MnSe [Pmc21] (-3% uniaxial strain along [100], other dimensions held) was studied in LDA, where its magnetic moment per atom equals 0.0 μB/atom.

Within PBE, cubic CoLaO3 (remark: doubtful) is found to have a magnetic moment per atom of 0.3 μB/atom. Experiment gives CoLaO3 (phase not stated) a saturation moment per atom of 0.14 μB (film, 10 K, epitaxially strained on LSAT(111)).

CoMn2NiP2 [Pmn2_1, No. 31] (+4.5% biaxial strain in the (001) plane) was studied in LDA, where its magnetic moment per atom equals 0.8 μB/atom.

Within PBE, MnO6Sr2V [Pmm2, No. 25] (on the lattice of Ba2MnVO6) is found to have a magnetic moment per atom of 0.4 μB/atom.

Within PBEsol, L12 MnNi3 [Pm-3m, No. 221] is found to have a magnetic moment per atom of 1.1 μB/atom. In the lab, it shows a saturation moment per atom of 1.1 μB (Cu3Au(L1_2) type, ordered, extrapolated to 0 K, highest reported value).

CdCuO2 [P3m1] (+0.8% uniaxial strain along [0001]) was studied in PBEsol (remark: doubtful), where its magnetic moment per atom equals 0.2 μB/atom.

Within r2SCAN, NiFe [Pm-3m] is found to have a magnetic moment per atom of 1.9 μB/atom. When NiFe (alloy, Fm-3m) is measured, the saturation moment per atom is 1.64 μB (magnetic induction).

Cr3Hf2N6Zr [Amm2, No. 38] (at 8 GPa) was studied in WC, where its magnetic moment per atom equals 0.6 μB/atom.

Within TPSS, Hf4VCN4 [R3m] is found to have a magnetic moment per atom of 0.1 μB/atom.

TaVN2 [P4/mmm] was studied in PBE (remark: not the ground state), where its magnetic moment per atom equals 0.3 μB/atom.

Co3Fe2Pt3 [P-4m2, No. 115] (-2.4% uniaxial strain along [001]) was studied in PBEsol, where its magnetic moment per atom equals 1.5 μB/atom.

GdFeO3-type LaO3V (spins ferromagnetic) was studied in PBEsol, where its magnetic moment per atom equals 0.4 μB/atom.

Within PBE+U, InO4V [Cmcm, No. 63] is found to have a magnetic moment per atom of 0.0 μB/atom.

Within PBE, MnN4Sc2Si [P-6m2, No. 187] is found to have a magnetic moment per atom of 0.5 μB/atom.

Within rev-vdW-DF2, CoRh [P-6m2, No. 187] (+1% biaxial strain in the (0001) plane) is found to have a magnetic moment per atom of 1.2 μB/atom.

Within WC, CoNiO4 [R-3m, No. 166] is found to have a magnetic moment per atom of 0.2 μB/atom.

Co8Ge3Si [P-6m2, No. 187] was studied in optB88-vdW, where its magnetic moment per atom equals 0.0 μB/atom.

HfZrV2O8 [C222] (on the lattice of HfZrSi2O8) was studied in PBEsol, where its magnetic moment per atom equals 0.2 μB/atom.

Within PBE, La2MnSnO6 [Fm-3m] (at 10 GPa) is found to have a magnetic moment per atom of 0.5 μB/atom.

Within PBE+D3(BJ), Mo3ReS7Se [P3m1, No. 156] (+2% biaxial strain in the (0001) plane, other dimensions held) is found to have a magnetic moment per atom of 0.0 μB/atom.

Within PBE, SrFeNO2 [P4/mmm] (-1% biaxial strain in the (001) plane) is found to have a magnetic moment per atom of 0.4 μB/atom.

AlCoCu [F-43m, No. 216] (+1.5% biaxial strain in the (111) plane) was studied in SCAN (remark: doubtful: the cells may be in different spin or electronic states, so their differences needn't come from the stated change), where its magnetic moment per atom equals 0.5 μB/atom.

Cu5LaMn [Pnma, No. 62] was studied in PBE, where its magnetic moment per atom equals 0.6 μB/atom.

Co2Mn3Pt5 [P2/m, No. 10] was studied in PBE, where its magnetic moment per atom equals 1.7 μB/atom.

FeSbO4 [F222] (+2.4% biaxial strain in the (100) plane, other dimensions held) was studied in r2SCAN, where its magnetic moment per atom equals 0.0 μB/atom.

ZrVF6 [Fm-3m] was studied in PBE, where its magnetic moment per atom equals 0.4 μB/atom.

Pt2Re2S7Se [P3m1, No. 156] was studied in LDA, where its magnetic moment per atom equals 0.0 μB/atom.

PtSiV [F-43m, No. 216] was studied in PBE, where its magnetic moment per atom equals 0.3 μB/atom.

Within PBEsol, N6Nb4TaV [P4/mmm, No. 123] (at 5 GPa) is found to have a magnetic moment per atom of 0.1 μB/atom.

Cs2KCrF7 [P4/mbm] was studied in PBE+U, where its magnetic moment per atom equals 0.2 μB/atom.

MnGa2Se4 [I-42m] (-2.4% biaxial strain in the (001) plane) was studied in LDA, where its magnetic moment per atom equals 0.0 μB/atom.

CoPt [Pm-3m, No. 221] was studied in WC+SOC, where its magnetic moment per atom equals 1.1 μB/atom. Measurements on CoPt (tetragonal, P4/mmm) find a saturation moment per atom of 1.18 μB.